Computed values

Compound & Space group & System & Functional & Remark & Result & measured \\
\hline
AuCuSn$_{2}$ & P-3m1, trigonal & (10-10) surface plane, 11.0 Å film & PET-OMAD-S (machine-learned potential) & - & γ$_{surf}$ 0.74 J m-2 & - \\
HfZrSn & Pnma, orthorhombic & (001) surface plane, 13.6 Å film & HISS+SOC & doubtful: it includes the strain energy of another functional's geometry & γ$_{surf}$ 1.89 J m-2 & - \\
Hf$_{2}$Zn$_{3}$ & Cmcm, orthorhombic & (001) surface plane, 8.4 Å film & r2SCAN & - & work function Φ 4.37 eV & - \\
Zr$_{3}$GaC$_{2}$ & P6$_{3}$/mmc, hexagonal & neutral $\mathrm{Zr_{Ga}}$, 36-atom cell & SOGGA & - & average DOS within approximately ±0.4 eV of the Fermi level 0.327 states/eV per atom & - \\
Zr$_{5}$In & Cmmm, orthorhombic & (100) surface plane, 8.8 Å film & PBEsol & - & work function Φ 3.93 eV & - \\
Zr$_{4}$AlAs & P4/mcc, tetragonal & neutral $\mathrm{V_{Zr}}$, 24-atom cell, from the pure elements & PET-OMAD-S (machine-learned potential) & - & energy of formation 2.99 eV & - \\
Nd$_{2}$O$_{2}$S & P-3m1, trigonal & - & HSE06 & - & computed bandgap 3.54 eV & band gap = 4.28 eV (optical band gap) \\
anti-post-perovskite V$_{3}$PN & - & (110) surface plane, 5.9 Å film & HSE06 & - & average DOS within approximately ±0.2 eV of the Fermi level 0.496 states/eV per atom & - \\
Mg3PtAu2 & P4/mmm & (110) surface, 4.5 Å film & HSE06 & doubtful & work function Φ 3.76 eV & - \\
Mo4Se5Te3 & Pm & neutral Te vacancy (site 2 of 3), 24-atom cell & HSE06 & - & computed maximum gap around the Fermi energy 0.559 eV; computed E$_{LUMO}$ − E$_{HOMO}$ 0.559 eV & - \\
Pt$_{2}$CuAl & P4/mmm, tetragonal & $\mathrm{Mn_{Cu}}$, 25% Mn & HSE06 & - & average DOS within approximately ±0.4 eV of the Fermi level 0.187 states/eV per atom; spin polarization around the Fermi energy -15.92 %; net spin magnetization integrated over the cell 4.39 μ_B; largest on-site spin moment 4.224 μ_B & - \\
Rb2AsOF5 & I4mm & (100) surface, 11.8 Å film & HSE06 & - & ionization energy 7.33 eV & - \\
GaAl$_{2}$N$_{3}$ & C2/m, monoclinic & $\mathrm{O_{N}}$ (site 1 of 4), 1 in 18 & MACE-MPA-0 (machine-learned potential) & - & substitutional energy -2.61 eV & - \\
LaZnNiGe$_{2}$ & I-4m2, tetragonal & (100) surface plane, 6.2 Å film & r2SCAN+rVV10 & doubtful & average DOS within approximately ±0.2 eV of the Fermi level 0.548 states/eV per atom & - \\
Mg$_{2}$GeO$_{4}$ & Fd-3m, cubic & $\mathrm{P_{Ge}}$, 1 in 8 & HSE06 & - & computed maximum gap around the Fermi energy 4.982 eV; computed E$_{LUMO}$ − E$_{HOMO}$ 0.000 eV & Mg2GeO4 (spinel, Fd-3m): optical gap = 5.1 eV (film, spectroscopic ellipsometry) \\
AuSnSbTe$_{3}$ & P2$_{1}$/m, monoclinic & $\mathrm{Br_{Te}}$ (next to 3 Au, 1 Sb and 2 Sn), 1 in 12 & HSE06 & - & computed maximum gap around the Fermi energy 0.580 eV; computed E$_{LUMO}$ − E$_{HOMO}$ 0.000 eV & - \\
paratellurite (TeO$_{2}$) & - & $\mathrm{Mo_{Te}}$, 12.5% Mo & PBEsol & - & computed E$_{LUMO}$ − E$_{HOMO}$ 0.000 eV & - \\
InGa3N2As2 & Cm & - & r2SCAN+D3(BJ) & - & cell volume per atom 17.6 Å³ per atom & - \\
W$_{3}$SeS & Cmcm, orthorhombic & - & optB88-vdW & doubtful: it includes the strain energy of another functional's geometry & excess enthalpy over a mechanical mixture of I4/mmm W$_{3}$S$_{2}$ and I4/mmm W$_{3}$Se$_{2}$ 6.219 meV per atom & - \\
ZrRu$_{2}$Si$_{2}$ & I4/mmm, tetragonal & (100) surface plane, 8.1 Å film & r2SCAN & - & average DOS within approximately ±0.2 eV of the Fermi level 0.566 states/eV per atom & - \\
InGaNAs & Pmm2, orthorhombic & neutral $\mathrm{V_{In}}$, 32-atom cell, from the pure elements & HSE06 & doubtful: it includes the strain energy of another functional's geometry & energy of formation 0.71 eV & - \\
CrSbS$_{3}$ & Pnma, orthorhombic & (001) surface plane, 18.8 Å film & r2SCAN & - & ionization energy 5.40 eV & - \\
Mn$_{2}$AuS$_{4}$ & Fd-3m, cubic & $\mathrm{Ag_{Au}}$, 1 in 4 & PBEsol & - & unit cell dimension a 9.806 Å; mean dopant-site bond length (CN = 4) 2.387 Å; per-atom volume change ΔV/V$_{0}$ 0.392 % & - \\
Sc4AgZn5 & P4/mmm & neutral H interstitial, 40-atom cell & vdW-DF3-opt2 & - & average DOS within approximately ±0.4 eV of the Fermi level 0.663 states/eV per atom & - \\